DFT results

When a (11-20)-oriented surface of CoPt (space group R3m) (slab thickness = 4.0 Å) is calculated with GGA-PBEsol, the density of electronic states g(E) within roughly 0.2 eV on either side of the Fermi level is 1.431 states/eV per atom, the spin polarization near E_F is -57.96 % and the largest on-site spin moment is 2.100 μ_B. When a (110)-oriented surface of Ta2Co2AlSb (space group I-42d) (slab thickness = 6.1 Å) is calculated with HSEsol+SOC (remark: doubtful: it includes the strain energy of another functional's geometry), the surface energy σ is 2.75 J/m². We ran HISS on scheelite scandium vanadate and found that its computed smallest direct gap is 4.847 eV. As measured, ScVO4 (I41/amd) has an optical gap of 3.49 eV (77 K, lowest band of the luminescence excitation spectrum). When a (10-11)-oriented surface of Cs2Sb2Al2O7 (space group P-3m1) (slab thickness = 8.7 Å) is calculated with PET-OMat-S (machine-learned potential), the surface energy σ is 0.64 J/m². We ran PBEsol+D3 on neutral antisite mercury on the cadmium sublattice (Hg_Cd) in CdHg3S2Te2 (space group Amm2) (32-atom supercell, referenced to the pure elements) (remark: doubtful: it includes the strain energy of another functional's geometry) and found that its defect formation enthalpy ΔH_f is 0.51 eV. When AlSb (space group Cmcm) is calculated with PET-OMAD-S (machine-learned potential), the average volume per atom is 22.5 Å3/atom. As measured, AlSb (F-43m) has a volume of 28.86 Å³/atom (diffraction). We ran r²SCAN on a (10-10)-oriented surface of AuCu2Sn3 (space group P-3m1) (slab thickness = 3.6 Å) and found that its density of electronic states g(E) within roughly 0.2 eV on either side of the Fermi level is 0.517 states/eV per atom. We ran r2SCAN+D3(BJ) on a two-dimensional crystal of HfTiSe3Te (space group Pm) (1L) (remark: doubtful) and found that its workfunction is 5.12 eV. When Cu4SnGeTe6 (space group Cm) is calculated with r²SCAN, the density of electronic states g(E) within roughly 0.4 eV on either side of the Fermi level is 0.186 states/eV per atom and the Cu2SnTe3–Cu2GeTe3 mixing energy (Cm endmembers as reference) is 2.662 meV atom⁻¹. We ran r²SCAN on a (100)-oriented surface of La2Rh2Pd (space group P4/mbm) (slab thickness = 11.0 Å) and found that its density of electronic states g(E) within roughly 0.2 eV on either side of the Fermi level is 0.375 states/eV per atom. When Ga substituting for Ge in LaGe (space group Pnma) (25% Ga) is calculated with r²SCAN, the unit cell dimension a is 8.533 Å, the unit-cell parameter b is 4.167 Å, the c is 6.120 Å, the average distance from the dopant site to its 2 nearest neighbors is 2.646 Å and the relative change in volume per atom is 0.697 %. When Nb3W3Al2 (space group R32) is calculated with r²SCAN, the density of electronic states g(E) within roughly 0.4 eV on either side of the Fermi level is 0.927 states/eV per atom. When a (010)-oriented surface of BaCu2Te2 (space group Pnma) (slab thickness = 4.4 Å) is calculated with HSE, the ionisation energy is 4.40 eV. When a (010)-oriented surface of Sc3NO3 (space group P2_1/m) (slab thickness = 7.8 Å) is calculated with r2SCAN+D3(BJ)-ATM, the electron affinity χ is 2.80 eV. When Cr3MnO8 (space group Cm) is calculated with GGA-PBEsol, the average volume per atom is 10.7 Å3/atom. When VPd8 (space group I4/mmm) is calculated with GGA-PBEsol, the density of electronic states g(E) within roughly 0.4 eV on either side of the Fermi level is 1.032 states/eV per atom.